{"compound": "alpha-TiO", "method": "GFN1-xTB (tight binding)", "remark": "doubtful: it relaxed to a cell whose proportions differ from the given one's by over 8%", "atomic volume [Å^3/atom]": 10.8, "measured": "volume 10.80 Å³/atom (diffraction)"}
{"compound": "natisite-type Li2TiGeO5", "system": "at 5 GPa", "method": "DFT-PBEsol", "atomic volume [Å^3/atom]": 10.2}
{"compound": "rhombohedral LaAlO3", "space_group": "R-3c", "system": "at 9 GPa", "method": "SevenNet-l3i5 (machine-learned potential)", "atomic volume [Å^3/atom]": 10.7, "measured": "LaAlO3 (R-3c) at ambient pressure: volume 10.85 Å³/atom (diffraction)"}
{"compound": "AuCuSn2", "space_group": "Pmma, no. 51", "method": "PET-OMat-S (machine-learned potential)", "atomic volume [Å^3/atom]": 21.8}
{"compound": "GaAlP2", "space_group": "P3m1, no. 156", "system": "-1.2% biaxial strain in the (11-20) plane", "method": "GFN1-xTB (tight binding)", "atomic volume [Å^3/atom]": 21.6}
{"compound": "HgZnSSe", "space_group": "P3m1, no. 156", "system": "-4.5% biaxial strain in the (0001) plane", "method": "Stillinger-Weber (force field)", "atomic volume [Å^3/atom]": 22.6}
{"compound": "CSi3", "space_group": "P-3m1, no. 164", "method": "PET-OMAD-S (machine-learned potential)", "atomic volume [Å^3/atom]": 14.5}
{"compound": "cubic PbHfO3", "space_group": "Pm-3m", "method": "PET-MAD-S 1.6 (machine-learned potential)", "atomic volume [Å^3/atom]": 14.1, "measured": "PbHfO3 (Pbam): volume 13.97 Å³/atom (diffraction)"}
{"compound": "Mn2ZnCuIn8", "space_group": "P422", "method": "MACE-MPA-0 (machine-learned potential)", "atomic volume [Å^3/atom]": 21.1}
{"compound": "SnWS4", "space_group": "P2/m, no. 10", "system": "at 1 GPa", "method": "DFT (LDA)", "atomic volume [Å^3/atom]": 19.2}
{"compound": "PdNi3Ge4", "space_group": "Pm, no. 6", "system": "at 10 GPa", "method": "PET-OMat-S (machine-learned potential)", "atomic volume [Å^3/atom]": 13.5}
{"compound": "B6O", "space_group": "R-3m, no. 166", "method": "PET-MAD-S 1.6+D3(BJ) (machine-learned potential)", "atomic volume [Å^3/atom]": 7.2, "measured": "volume 7.37 Å³/atom (diffraction)"}